First-principles data

Lu₂ScAlO₆ (space group I4/m, No. 87) | LAK | calculated E_gap: 4.2 eV
MgY2NiCu (space group Cmmm) | DFT-LDA | DOS within ~0.2 eV of E_F: 0.713 states/eV per atom
Na₈Mn₅O₁₀ (space group Cm, No. 8) | PBE+U | V/N: 14 Å³/atom
MgScS2I (space group I-4m2) | DFT (PBE) | elastic modulus C13: 41.69 GPa | elastic modulus C33: 79.67 GPa | elastic modulus C44: 14.64 GPa
FeAsS (space group P21/c), +2.25% shear strain between [100] and [010] | DFT (PBEsol) (remark: doubtful) | hole effective mass (harmonic mean over directions): 1.513 m_e
tetragonal WSi₂ (space group I4/mmm, No. 139) | DFT (PBE) | V/N: 14 Å³/atom; vs experiment: volume 13.48 Å³/atom (diffraction)
Be₁₂V (space group I4/mmm, No. 139) | WC | DOS within ~0.4 eV of E_F: 0.229 states/eV per atom | spin polarization near the Fermi level: -1.10 % | largest atomic spin magnetic moment: 0.365 μB
HfTi6N7 (space group C2/m) | DFT (PBE) | formation enthalpy: -1.7 eV atom⁻¹
MgV₄O₈ (space group F4̄3m, No. 216) | DFT-LDA (remark: doubtful: it includes the strain energy of another functional's geometry) | formation enthalpy: -2.6 eV atom⁻¹
spinel Co₃O₄ | revPBE | magnetic moment: 0.0 μB per atom
Pb2Ru2O5 (space group P4/mmm) | MACE-MPA-0 (machine-learned potential) (remark: without LO-TO splitting) | highest Γ-point phonon frequency: 613 cm-1
calcite CaCO₃ (space group R3̄c, No. 167), ε_biax = +0.8% in the (0001) plane | r2SCAN meta-GGA | lattice parameter along the a axis: 5.061 Å | length of lattice vector c: 16.77 Å | calculated density: 2.680 g/cm^3 | average nearest-neighbour interatomic distance: 1.508 Å | minimum first-shell distance around O: 1.292 Å | longest O bond length in the first coordination shell: 1.292 Å; vs experiment: unstrained CaCO3 (calcite, R-3c): a = 4.99, c = 17.1 Å, density 2.7 g/cm³
Ag₂FCl (space group P4/mmm, No. 123) | PBE+D3(BJ) | formation enthalpy: -0.7 eV atom⁻¹
RhNi (space group R3̄m, No. 166), constrained to the CoNi lattice | rVV10 | calculated E_gap: 0.0 eV
YLuSi₂O₇ (space group C2, No. 5) | MACE-MPA-0 (machine-learned potential) | formation enthalpy: -3.4 eV atom⁻¹
NaLiNb₂O₆ (space group R3, No. 146), -0.8% [0001] uniaxial strain | DFT (PBEsol) | average electron effective mass: 1.20 m_e
TiSiS₂ (space group Pmm2, No. 25), +1.5% [100] uniaxial strain | DFT-LDA (remark: doubtful: it includes the strain energy of another functional's geometry) | strain energy per atom: 2.184 meV atom⁻¹
alpha-Sn (space group Fd-3m) | GFN1-xTB (tight binding) | V/N: 34 Å³/atom; vs experiment: volume 34.19 Å³/atom (diffraction)
δ-WN (space group P-6m2) | r2SCAN meta-GGA | DOS within ~0.2 eV of E_F: 0.497 states/eV per atom | Fermi velocity averaged over the Fermi surface: 7.240 10⁵ m/s
In₃Pb₂Se₂ (space group R3̄m, No. 166) | DFT (PBE) | DOS within ~0.2 eV of E_F: 0.592 states/eV per atom
AlN (space group F4̄3m, No. 216) | r2SCAN meta-GGA | formation enthalpy: -1.7 eV atom⁻¹; vs experiment: AlN (hexagonal, P63mc): formation enthalpy -318 kJ/mol (298.15 K)
cubic ReO3 (space group Pm-3m) | DFT (PBEsol) | elastic modulus C44: 68.17 GPa | polycrystalline Poisson's ratio ν (Hill average): 0.285 | polycrystalline longitudinal sound velocity: 7.704 km/s | transverse sound velocity v_t of the polycrystalline aggregate: 4.223 km/s | Debye temperature from elastic wave velocities: 590.6 K; vs experiment: C44 68 GPa (ReO3 type, single crystal, 303 K, free vibration resonance), Poisson's ratio 0.235 (cubic, 293 K, Hill average from single-crystal elastic constants, resonance), Debye temperature 327 K (cubic ReO3 type, calorimetric, specific heat)
Ga₄As (space group P4̄3m, No. 215) | DFT-LDA | DOS within ~0.2 eV of E_F: 0.360 states/eV per atom
Ge₂WO₅ (space group C2/m, No. 12) | DFT (PBEsol) | formation enthalpy: -1.6 eV atom⁻¹
CdCoF4 (space group Cmmm), +4.5% shear strain between [001] and [100] | DFT (PBEsol) | average nearest-neighbour interatomic distance: 2.052 Å | minimum first-shell distance around Co: 1.987 Å | longest Co bond length in the first coordination shell: 2.078 Å
Si₂As₃PO₁₄ (space group P1, No. 1), ε_biax = -2% in the (001) plane | RPBE | average electron effective mass: 0.51 m_e
Cr₄AlN₃ (space group P6₃/mmc, No. 194) | DFT (PBEsol) | DOS within ~0.4 eV of E_F: 0.940 states/eV per atom | spin polarization near the Fermi level: 35.34 % | largest atomic spin magnetic moment: 2.110 μB
NbMo₂ (space group P3̄m1, No. 164) | DFT (PBEsol) | minimum optical phonon frequency ω_min at the Γ point (imaginary modes negative): 203.6 cm-1
SnSSe, sheet, biaxial in-plane strain ε = +1.6% | DFT (PBE) (remark: doubtful) | hole effective mass (harmonic mean over directions): 0.576 m_e
ScAu₂ (space group I4/mmm, No. 139) | DFT (PBE) | DOS within ~0.2 eV of E_F: 0.373 states/eV per atom | Fermi velocity averaged over the Fermi surface: 5.650 10⁵ m/s
Sn₅C₃ (space group Cm, No. 8) | DFT (PBEsol) | V/N: 20 Å³/atom
CsCaHfNbO₆ (space group F4̄3m, No. 216) | DFT-LDA | average electron effective mass: 0.48 m_e